Calculated properties

Calculations on rock-salt ScAs (Fm-3m) with DFT-r2SCAN yield an atomic volume of 20.6 Å³ per atom. Measurements on it find a volume of 20.39 Å³/atom (diffraction).
Calculations on K3In3Bi2 (P-6m2) with MACE-MPA-0 (machine-learned potential) yield an atomic volume of 38.4 Å³ per atom.